## AgAlSSe [I212121]
GW (G0W0 from r2SCAN) results
calculated max. energy gap near E$_{F}$: 2.577 eV
calculated HOMO-LUMO gap: 2.577 eV

## ordered GaP$_{0.25}$As$_{0.75}$ [P-4m2]
AM05 results
calculated max. energy gap near E$_{F}$: 0.767 eV
calculated HOMO-LUMO gap: 0.767 eV
measured: GaP0.25As0.75 (alloy, F-43m): band gap 1.72 eV (film, photoluminescence)

## vacancy-ordered double perovskite Rb$_{2}$SnCl$_{6}$ [Fm-3m]
PBEsol+D3(BJ) results
calculated max. energy gap near E$_{F}$: 2.356 eV
calculated HOMO-LUMO gap: 2.356 eV
measured: optical gap 4.42 eV (powder, diffuse reflectance)

## rhombohedral Al$_{4}$C$_{3}$, Cr$_{\mathrm{Al}}$ (4-fold site), on 1 of 36 sublattice sites
DD-RSH-CAM results
calculated max. energy gap near E$_{F}$: 1.629 eV
calculated HOMO-LUMO gap: 1.629 eV
net μ$_{spin}$ per cell: 3 Bohr magnetons
highest spin moment of any atom: 2.594 Bohr magnetons
measured: undoped Al4C3 (R-3m): band gap 2.3 eV (single crystal, optical absorption)

## chalcopyrite CdSnAs$_{2}$
HSE06 results
calculated max. energy gap near E$_{F}$: 0.254 eV
calculated HOMO-LUMO gap: 0.254 eV
measured: band gap 0.26 eV (chalcopyrite, 0 K)

## NbCl$_{2}$I$_{2}$ [Immm]
HSE06+D3(BJ) results
calculated max. energy gap near E$_{F}$: 1.889 eV
calculated HOMO-LUMO gap: 1.889 eV

## AlPS$_{4}$ [C2/m], neutral V$_{\mathrm{S}}$ (3-fold site), supercell size: 48 atoms
r2SCAN+D3(BJ) results
calculated max. energy gap near E$_{F}$: 2.091 eV
calculated HOMO-LUMO gap: 2.091 eV

## Sr$_{2}$MgTeO$_{6}$ [C2/m], Cl$_{\mathrm{O}}$ (5-fold site), on 1 of 24 sublattice sites
HSE06 results
calculated max. energy gap near E$_{F}$: 2.360 eV
calculated HOMO-LUMO gap: 1.042 eV
net μ$_{spin}$ per cell: 1 Bohr magnetons
highest spin moment of any atom: 0.151 Bohr magnetons